CsRbHgTe (F-43m, no. 216); DFT-PBEsol; volume: 40.5 Å^3/atom
AuAl (P213, no. 198); DFT-r2SCAN; volume: 16.5 Å^3/atom
anatase-type SnO2; rigid-ion Morse (force field); volume: 13.2 Å^3/atom [lab value: SnO2 (P42/mnm): volume = 11.97 Å³/atom (diffraction)]
Au7Cu2 (C2/m, no. 12); MACE-MPA-0 (machine-learned potential); volume: 16.9 Å^3/atom
YInS2 (R-3m); DFT-r2SCAN; volume: 25.7 Å^3/atom
PdGa (Pm-3m, no. 221); DFT-PBEsol; volume: 14.4 Å^3/atom [lab value: PdGa (P213): volume = 14.68 Å³/atom (295 K, diffraction)]
V2Au (C2/m), +0.5% biaxial strain in the (100) plane; DFT-PBEsol; volume: 14.4 Å^3/atom
TiVO3 (Pm-3m, no. 221); DFT-PBEsol (remark: not the ground state); volume: 10.9 Å^3/atom